Within AM05, Ta3MoN2 (P3m1, no. 156) is found to have a density of states within about 0.2 eV of the Fermi level of 0.482 states/eV per atom.
Within DFT (PBEsol), tetragonal HfO2 (remark: doubtful: two programs disagree under PBEsol) is found to have a static permittivity of 81.9. In experiments on HfO2 (phase not stated), the static permittivity is 24.
Within rMGGAC, MgGeN2 (P3m1) (-3% uniaxial strain along [0001]) (remark: doubtful: the run may have ended in a false, metastable or unconverged electronic or spin state) is found to have a calculated band gap of 0.90 eV. Experiment gives MgGeN2 (Pna21) a band gap of 4.28 eV (film, optical transmittance).
Sn2Te (P6_3/mmc, no. 194) was studied in r²SCAN+SOC, where its calculated band gap equals 0.00 eV.
chalcopyrite CuBSe2 (I-42d) (-4.5% uniaxial strain along [001], other dimensions held) was studied in revTPSS, where its calculated band gap equals 1.13 eV.
NiCo2In3 (P4/mmm, no. 123) was studied in HSE12s (remark: doubtful; without LO-TO splitting), where its top optical phonon equals 175 cm⁻¹.
Within HSE06 hybrid DFT, Ca2AuN (R-3m, no. 166) (at the lattice parameters of Ba2AuN) is found to have a calculated band gap of 0.78 eV.
Within DFT (PBEsol), CsBrF2 (Pnnm, no. 58) (biaxial ε∥ = +1.5%, (010) plane) is found to have a volume of 27.8 Å³ per atom.